Computed values

Formula & Symmetry & Case & Theory & Result & expt. \\
\hline
Nb$_{2}$AlC MAX phase & P6$_{3}$/mmc & (10$\bar{1}$0) facet, 10.7 Å thick film & PBEsol & average nearest-neighbor distance 2.300 Å; film thickness t from the outermost nuclear positions 9.360 Å; smallest interatomic separation 2.111 Å & - \\
Sb2Se3 & Pnma & - & PET-OMAD-S+D3(BJ) (machine-learned potential) & volume per atom 25 Å3/atom & volume 27.09 Å³/atom (diffraction) \\